Formula	Symmetry	System	Functional	Result	experimental value
NbO2	I41/amd, no. 141	ε_biax = +1.5% in the (001) plane	PBEsol	volume 11.9 Å3/atom	unstrained NbO2 (I41/a): volume = 11.72 Å³/atom (diffraction)
As2SeS2	-	ultrathin sheet	HSE06	calculated direct band gap 3.176 eV	-